With PET-MAD-S 1.6 (machine-learned potential), we obtain for CaF<sub>6</sub>LiY in P3, no. 143 (remark: without LO-TO splitting) a maximum zone-center phonon frequency (no LO-TO splitting) of 445 cm^-1. Calculations on Mo<sub>2</sub>NbTa in Fm-3m, no. 225 with DFT (LDA) yield an average volume per atom of 15.9 Å³/atom. With DFT-PBEsol, we obtain for AsB<sub>4</sub>PSb<sub>2</sub> in Pmm2, no. 25 a Debye temperature from elastic wave velocities of 586.4 K. Calculations on CuInSiS4 in I-4 with DFT-PBEsol yield an ε<sub>s</sub> of 10.0. Calculations on AgBaMg in P4/nmm, no. 129 with DFT-r2SCAN yield an average volume per atom of 31.9 Å³/atom. With DFT-r2SCAN, we obtain for CdMgTe<sub>2</sub> in I-42d, no. 122 a unit cell dimension a of 6.505 Å, a unit cell dimension c of 13.04 Å, a mass density of 4.717 g/cc and an average nearest-neighbor distance of 2.808 Å. Calculations on As<sub>5</sub>GaY<sub>4</sub> in Imm2, no. 44 with PET-OMat-S (machine-learned potential) yield an average volume per atom of 31.8 Å³/atom. Calculations on Co<sub>3</sub>Fe<sub>2</sub>Ge in P-3m1, no. 164 with DFT-PBEsol yield an average volume per atom of 11.2 Å³/atom. Calculations on MoPt<sub>2</sub> in Fd-3m, no. 227 with r2SCAN-L yield an average volume per atom of 16.3 Å³/atom. Experiment gives MoPt2 (Immm) a volume of 14.77 Å³/atom (diffraction). Calculations on BaP in C2/m, no. 12 with PET-OMAD-S (machine-learned potential) yield an enthalpy of formation of -1.00 eV per atom. With HSE03, we obtain for TiWGe in P-62m a calculated bandgap energy of 0.00 eV. With DFT-PBEsol, we obtain for SiGe in Pmma (at 1 GPa) an average volume per atom of 21.0 Å³/atom. Calculations on MgSe<sub>2</sub>Zn in Pmn2<sub>1</sub>, no. 31 with PET-OMat-S+D3(BJ) (machine-learned potential) yield a bulk modulus K of 40 GPa. Calculations on o-hafnium dioxide in Pca2<sub>1</sub>, no. 29 (-0.5% uniaxial strain along [100]) with DFT-PBEsol yield an average volume per atom of 11.0 Å³/atom. Experiment gives unstrained HfO2 (P21/c) a volume of 11.53 Å³/atom (diffraction). Calculations on Ta3W6NbMo2 in Immm with DFT-HSE06 yield a D(E) averaged from about 0.4 eV below to about 0.4 eV above E<sub>F</sub> of 0.414 states/eV per atom, a maximum phonon frequency at Γ (simulation cell) of 264.5 cm^-1 and a ΔH<sub>mix</sub> relative to TaW<sub>2</sub>Mo (Immm) and TaW<sub>2</sub>Nb (Immm) of -5.259 meV per atom. With DFT-HSE06, we obtain for LaSeTeY in R3m, no. 160 a lowest zone-centre optic mode frequency (negative when imaginary) of 109.8 cm^-1. Calculations on As<sub>2</sub>Se<sub>3</sub> (arsenic(III) selenide) in C2/m, no. 12 (-3% uniaxial strain along [100]) with rVV10 yield a lowest zone-centre optic mode frequency (negative when imaginary) of 45.38 cm^-1. With r2SCAN+rVV10, we obtain for HgSeSn in Cmme, no. 67 (-1% biaxial strain in the (001) plane) a D(E) averaged from about 0.2 eV below to about 0.2 eV above E<sub>F</sub> of 0.129 states/eV per atom, an E<sub>strain</sub> of 2.111 meV per atom and a mean biaxial stress (tension positive) of -1.303 GPa. Calculations on Cl<sub>6</sub>In<sub>2</sub>LaRb in R3, no. 146 (-0.8% biaxial strain in the (10-10) plane) with DFT-r2SCAN yield an average volume per atom of 35.7 Å³/atom. With GLLB-SC, we obtain for GaSbSr in P3m1, no. 156 a calculated direct gap E<sub>g</sub>,dir of 0.908 eV. With SevenNet-0 (machine-learned potential), we obtain for delafossite copper(I) aluminate in R-3m, no. 166 an enthalpy of formation of -2.11 eV per atom. With PET-OMAD-S (machine-learned potential), we obtain for BeS<sub>2</sub>Zn in Pmn2<sub>1</sub>, no. 31 an enthalpy of formation of -0.95 eV per atom. With DFT-HSE06, we obtain for In<sub>4</sub>K in I4/mmm, no. 139 a calculated bandgap energy of 0.00 eV. Calculations on Co<sub>5</sub>Ge in P2/m, no. 10 with PBEsol+SOC yield a D(E) averaged from about 0.4 eV below to about 0.4 eV above E<sub>F</sub> of 1.307 states/eV per atom, a largest atomic spin magnetic moment of 1.422 Bohr magnetons and a maximum magnitude of the site-projected orbital moment of 0.063 Bohr magnetons. With DFT-PBEsol, we obtain for IrNiW<sub>2</sub> in P4/mmm, no. 123 an elastic stiffness c13 of 240.8 GPa, an elastic stiffness c33 of 449.6 GPa, an elastic stiffness c44 of 198.7 GPa, a polycrystalline Poisson's ratio ν (Hill average) of 0.296, a polycrystalline P-wave velocity of 5.306 km/s and an isotropic aggregate V<sub>S</sub> of 2.854 km/s. With PET-MAD-S 1.6 (machine-learned potential), we obtain for Zr6Ta3Ir2Rh in Cmmm an average volume per atom of 19.0 Å³/atom. Calculations on N<sub>2</sub>OZr<sub>2</sub> in I4/mmm, no. 139 with DFT-PBEsol (remark: without LO-TO splitting) yield a maximum zone-center phonon frequency (no LO-TO splitting) of 757 cm^-1. Calculations on Ge<sub>4</sub>S<sub>2</sub>SnTe<sub>3</sub> in Cm, no. 8 with r2SCAN-L (remark: doubtful: it relaxed to a cell whose proportions differ from the given one's by over 8%) yield an average volume per atom of 27.0 Å³/atom. With DFT-r2SCAN, we obtain for Na2HgSiS3Se in Cm (on the lattice of Ag2HgSiS3Se) a calculated direct gap E<sub>g</sub>,dir of 1.871 eV. With DFT-HSE06, we obtain for Al4AsSe3 in I4/mmm an enthalpy of formation of -0.47 eV per atom. With Stillinger-Weber (force field), we obtain for CdZn3S4 in R3m (at 3 GPa) an average volume per atom of 20.2 Å³/atom. With DFT-r2SCAN, we obtain for La<sub>2</sub>SSb in C2/m, no. 12 a D(E) averaged from about 0.4 eV below to about 0.4 eV above E<sub>F</sub> of 0.449 states/eV per atom and a maximum phonon frequency at Γ (simulation cell) of 188.9 cm^-1.